First-principles data

* Si2CSn (R3m, rhombohedral), at 8 gigapascals: rev-vdW-DF2 density of states within about 0.2 eV of the Fermi energy 0.247 states/eV per atom, average v_F 10.35 10⁵ m/s
* ordered AlAs0.75Sb0.25 (Cm, monoclinic): PBEsol polycrystalline longitudinal sound velocity 5.393 km s⁻¹, transverse sound velocity v_t of the polycrystalline aggregate 2.998 km s⁻¹, elastic-constant Debye temperature T_D 343.1 K
* ReMoS2Se2 (P3m1, trigonal): PBE+D3(BJ) E_form -0.54 eV/atom
* Cs2PbO3 (Cmc21), at 4 GPa: PBEsol+D3 calculated band-gap energy 1.83 eV
* Ni3Ag3Al2 (R3m), at 20 GPa: PBE density of states within about 0.2 eV of the Fermi energy 0.473 states/eV per atom
* ordered ZnS0.5Se0.5 (P-4m2, tetragonal), (001) biaxial strain, ε_∥ = +1.5%, ε_⊥ = 0: GLLB-SC hole effective mass (harmonic mean over directions) 0.330 m_e
* RuIr3O8 (R-3), +1% biaxial strain in the (11-20) plane: PBE c-axis length 8.600 angstrom, ρ_calc 11.11 g/cm3, mean NN distance 2.009 angstrom, minimum first-shell distance around O 1.995 angstrom, largest O–ligand distance in the first coordination shell 2.039 angstrom, relative change in the (11-20) interplanar spacing -0.752 %
* Ti2VSnSe8 (P-3m1), -3.6% biaxial strain in the (0001) plane, other dimensions held: PBE density of states within about 0.4 eV of the Fermi energy 0.402 states/eV per atom, spin polarisation of the electronic states near the Fermi level 23.69 %, largest atomic spin magnetic moment 1.409 μ_B
* half-Heusler ScAuSn (F-43m): PBEsol lowest zone-centre optic mode frequency (negative when imaginary) 161.2 1/cm
* altaite (lead monotelluride): PBEsol isotropic shear modulus μ (Hill approximation) 27.58 GPa, isotropic Young's modulus in the Voigt–Reuss–Hill (VRH) scheme 68.79 GPa, elastic stiffness constant C11 127.1 GPa, elastic stiffness constant C12 4.40 GPa, elastic stiffness constant C44 15.07 GPa; vs measured: shear modulus 21.1 GPa (300 K, from measured sound speeds, ultrasonic pulse-echo), Young's modulus 56.9 GPa, C11 108 GPa (303.2 K, measured by Houston et al.), C12 7.68 GPa (rock salt, single crystal), C44 13.43 GPa (altaite, 298 K)
* KYTi2O6 (P4/mmm): PBEsol hole effective mass (harmonic mean over directions) 1.371 m_e
* BiSbTe2 (P3m1, trigonal): MACE-MPA-0+D3(BJ) (machine-learned potential) volume 33.2 Å³/atom